Calculated properties

Cs4Au6S5 (space group P31m) was studied in PBEsol, where its mean electron effective mass equals 0.67 electron masses. ZnAl6SiN8 (space group Pm) (+1.5% biaxial strain in the (010) plane) was studied in PET-OMat-S (machine-learned potential), where its energy relative to the unstrained cell equals 5.867 meV/atom and its mean in-plane stress, positive in tension equals 5.786 GPa. Mn3Ru3Sn2 (space group P4mm) was studied in r2SCAN, where its net magnetic moment equals 1.45 μB per atom. Cd2CrMnF10 (space group P21/c) was studied in PBE+U, where its volume equals 14.8 Å³ per atom. Within GLLB-SC, SnSi5C6 (space group Pm) is found to have a calculated band gap of 1.87 eV. Within PBE, ordered AlAs0.5Sb0.5 (space group R3m) is found to have a calculated smallest direct gap of 0.458 eV. alpha-mercury (space group R-3m) was studied in optB88-vdW (remark: doubtful: it relaxed to a cell whose proportions differ from the given one's by over 8%), where its volume equals 22.5 Å³ per atom. Experiment gives it a volume of 23.35 Å³/atom (diffraction). beta-cobalt was studied in PBE, where its net magnetic moment equals 1.65 μB per atom. In the lab, Co (Fm-3m) shows a saturation moment per atom of 1.7 μB (fcc, approximate value). Within PBE0@PBE, bütschliite K2CaC2O6 (-1% biaxial strain in the (10-10) plane) is found to have a calculated band gap of 7.33 eV. Co3Al4 (space group Cm) was studied in PBE, where its volume equals 13.1 Å³ per atom. Within rigid-ion Morse (force field), Ba2SrTi3O9 (space group Cmmm) (-3% biaxial strain in the (001) plane) is found to have an energy relative to the unstrained cell of 17.31 meV/atom and a mean in-plane stress, positive in tension of -7.709 GPa. spinel CuTi2S4 (-2% biaxial strain in the (001) plane) was studied in PBE, where its volume equals 17.6 Å³ per atom. Experiment gives unstrained CuTi2S4 (Fd-3m) a volume of 17.89 Å³/atom (293 K, diffraction). CrVO3 (space group R32) (-1% biaxial strain in the (0001) plane) was studied in PBE, where its strain normal to the (0001) plane equals 1.004 %. Within PBE, Ag2InGaS4 (space group I-4) is found to have a lattice constant a of 5.849 Å, a lattice constant c of 11.08 Å, a density of 4.631 g/cm³, a mean distance to the nearest neighbour of 2.406 Å, a shortest distance from In to its first shell of neighbours of 2.509 Å and a longest distance from In to its first shell of neighbours of 2.509 Å. Sn2SiGe3 (space group Imm2) (+0.5% biaxial strain in the (001) plane) was studied in PET-OMat-S (machine-learned potential), where its energy relative to the unstrained cell equals 0.351 meV/atom and its mean in-plane stress, positive in tension equals 0.411 GPa. Within PBEsol, an atomically thin sheet of WSeTe (-0.5% uniaxial strain along a shortest lattice vector) is found to have a lattice constant a of 3.363 Å, a lattice constant b of 5.834 Å, a mean distance to the nearest neighbour of 2.585 Å, a height between the outermost atoms of 3.774 Å, a shortest distance from W to its first shell of neighbours of 2.523 Å and a longest distance from W to its first shell of neighbours of 2.710 Å. BaSrZrSnO6 (space group F-43m) (-2% biaxial strain in the (001) plane) was studied in rigid-ion Morse (force field), where its energy relative to the unstrained cell equals 13.64 meV/atom and its mean in-plane stress, positive in tension equals -8.087 GPa. TaWMo2N4 (space group P3m1) (-1.5% uniaxial strain along [0001], other dimensions held) was studied in PBE, where its density of states within about 0.2 eV of the Fermi level equals 0.342 states/eV per atom. Within B3LYP, ScGaAl2N4 (space group P3m1) is found to have a calculated smallest direct gap of 4.489 eV. Within B3LYP, thortveitite-type scandium disilicate is found to have a calculated smallest direct gap of 6.669 eV. Sn11Si (space group Cm) was studied in PBEsol (remark: doubtful: it includes the strain energy of another functional's geometry), where its formation energy equals 0.05 eV per atom. Within PBE, beta-silicon carbide is found to have a density of 3.174 g/cm³, a mean distance to the nearest neighbour of 1.896 Å, a lattice constant a of 4.378 Å and a shortest distance from Si to another atom of 1.896 Å. In the lab, it shows a density of 3.18 g/cm³ (whiskers, mostly beta) and a = 4.359 Å (3C, 300 K). Within BLYP, L10 NiFe (space group P4/mmm) (+3% biaxial strain in the (100) plane) is found to have a calculated band gap of 0.00 eV. Within r²SCAN0, Y3InN4 (space group R-3m) (-0.8% uniaxial strain along [0001]) is found to have a calculated band gap of 2.87 eV. Ga2Ru (space group P4/mmm) was studied in LDA (remark: without LO-TO splitting), where its highest zone-center phonon frequency equals 287 cm⁻¹. Within WC, an atomically thin sheet of SnTaVS6 is found to have a calculated band gap of 0.00 eV. Within PBE+D3(BJ), 1T-platinum diselenide (space group P-3m1) is found to have a lattice constant a of 3.772 Å, a lattice constant c of 4.818 Å, a density of 9.877 g/cm³, a mean distance to the nearest neighbour of 2.526 Å, a shortest distance from Se to its first shell of neighbours of 2.526 Å and a longest distance from Se to its first shell of neighbours of 2.526 Å. In experiments on PtSe2 (P-3m1), a = 3.728, c = 5.081 Å (1T) and the density is 9.53 g/cm³. ordered Hf0.5Ti0.5VO4 (space group Pm) (+2.4% biaxial strain in the (010) plane) was studied in r2SCAN (remark: doubtful: it includes the strain energy of another functional's geometry), where its energy relative to the unstrained cell equals 6.520 meV/atom. monoclinic Li2MnO3 was studied in PBEsol, where its largest spin moment on one atom equals 2.568 μB. When Li2MnO3 (C2/m) is measured, the ordered moment is 2.345 μB (for Mn, 6 K, neutron powder diffraction). Within r2SCAN, Ge2N2O (space group Cmc21) is found to have a hole mass (harmonic mean over directions) of 1.485 m_e. Al2PBi (space group R-3m) was studied in LDA, where its density of states at the Fermi level equals 0.395 states/eV per atom and its mean Fermi velocity equals 9.908 10⁵ m/s. Within LDA, Fe3Co (space group Cmmm) is found to have a net magnetic moment of 2.15 μB per atom. As measured, Fe3Co (phase not stated) has a saturation moment per atom of 2.5 μB (approximate peak value of Fe-Co alloys near this composition).